{"formula": "triclinic Ir2BaF12", "sg": "P-1", "xc": "r²SCAN+rVV10", "electrons per atom (filled shells, Ba 5p)": 6.0, "band centre from the valence band top (filled shells, Ba 5p) [eV]": -11.00, "electrons per atom (filled shells, Ir 5d)": 6.0, "band centre from the valence band top (filled shells, Ir 5d) [eV]": -4.77, "electrons per atom (filled shells, F 2p)": 5.5, "band centre from the valence band top (filled shells, F 2p) [eV]": -4.35}
{"formula": "orthorhombic CoMnB2", "sg": "Amm2", "xc": "r²SCAN + SOC", "magnetic anisotropy constant [MJ/m³]": 0.68, "magnetic anisotropy energy [meV per magnetic atom]": 0.070, "magnetic anisotropy field [T]": 1.4, "magnetic hardness parameter": 0.74, "bound on the energy product [kJ/m³]": 307, "spin magnetisation [T]": 1.24, "expt.": "Co0.5Mn0.5B (alloy, Pnma): saturation moment per atom = 0.4245 μB (VSM)"}